First-principles data

| formula | space group | case | theory | result | experiment |
|---|---|---|---|---|---|
| Zn₂CuNi | Pmmm | neutral point defect v(Ni), 32-atom cell | PBEsol | electronic DOS in a window of about ±0.4 eV centered on the Fermi energy 0.382 states/eV per atom | - |
| 10H-plumbous iodide | - | freestanding sheet, 3 layers | PBE0@PBE | theoretical band gap 3.70 eV | PbI2 (R-3m): band gap 2.8 eV (film, 2 layers, scanning tunnelling spectroscopy) |